1. NiNbF8 (P2_12_12, #18): r2SCAN+U+rVV10 V/N 11.7 A^3/atom
2. Ca2Hf7O16 (R-3, #148): DFT-r2SCAN V/N 12.2 A^3/atom [experiment: volume = 12.21 Å³/atom (diffraction)]
3. SbF3 (antimony trifluoride) (R3m, #160): r2SCAN+rVV10 V/N 15.8 A^3/atom [experiment: SbF3 (Ama2): volume = 16.76 Å³/atom (diffraction)]
4. Cu2MgO4 (I4_1/amd, #141): DFT-r2SCAN V/N 11.2 A^3/atom
5. W3O5 (Cmcm): DFT-r2SCAN V/N 11.7 A^3/atom
6. AuSbF2 (C2, #5): r2SCAN+rVV10 V/N 17.5 A^3/atom
7. Cu3Sn2O5 (P2_1/c, #14): r2SCAN+rVV10 V/N 11.4 A^3/atom
8. IrAsS3 (Pnma, #62): r2SCAN+rVV10 V/N 18.5 A^3/atom
9. CsFeTe2 (I-4m2, #119): r2SCAN+rVV10 V/N 35.0 A^3/atom
10. GaGe2Sb (R3m): DFT-r2SCAN V/N 25.9 A^3/atom
11. Nb4Si3 (P2_1/c, #14): DFT-r2SCAN V/N 15.8 A^3/atom
12. GeS2 (germanium disulfide) (Cmcm, #63): DFT-r2SCAN V/N 20.2 A^3/atom [experiment: GeS2 (I-42d): volume = 22.88 Å³/atom (diffraction)]
13. Cu2ZrO5 (P-1): DFT-r2SCAN V/N 11.5 A^3/atom
14. Ba2GeO3 (P21/c): DFT-r2SCAN V/N 18.8 A^3/atom
15. CaNb2S6 (P-1): DFT-r2SCAN V/N 23.8 A^3/atom
16. chalcopyrite cadmium tin arsenide: r2SCAN+rVV10 V/N 28.0 A^3/atom
17. BiPtAlSe4 (C2/m, #12): r2SCAN+rVV10 V/N 26.8 A^3/atom
18. HoMnPS (Pnma): r2SCAN+rVV10 V/N 21.6 A^3/atom
19. Fe2Au5As3 (P2_1/c, #14): r2SCAN+rVV10 V/N 16.3 A^3/atom
20. ordered Ga0.75Al1.25O3 (P-1, #2): r2SCANh V/N 8.8 A^3/atom
21. Be2PdCl6 (C2/m, #12): optB86b-vdW V/N 23.0 A^3/atom
22. Co2Pd7Te6 (C2, #5): DFT-r2SCAN V/N 21.1 A^3/atom
23. LaTiVO6 (P4mm, #99): DFT-r2SCAN V/N 12.4 A^3/atom
24. IrV2O5 (P4/mmm): r2SCAN+U V/N 11.0 A^3/atom
25. Fe3Ru3Ag (Cm): DFT-r2SCAN V/N 13.5 A^3/atom
26. CoNb8Si2Te8 (Pccm, #49): r2SCAN+rVV10 V/N 24.7 A^3/atom
27. Zn4HfN4 (Cmcm, #63): DFT-r2SCAN V/N 12.3 A^3/atom
28. Au4MoTe2S2 (P-3, #147), spin-paired calculation: r2SCAN+rVV10 V/N 23.8 A^3/atom
29. AgGaGe2As4 (I-4, #82): r2SCAN+rVV10 V/N 23.2 A^3/atom
30. monoclinic samarium oxymolybdate: r2SCANh V/N 13.4 A^3/atom
31. TiNbMn3Fe (P6_3mc, #186): DFT-r2SCAN V/N 13.5 A^3/atom
32. erbium cobaltite perovskite: r2SCAN+rVV10 V/N 9.9 A^3/atom [experiment: volume = 10.20 Å³/atom (diffraction)]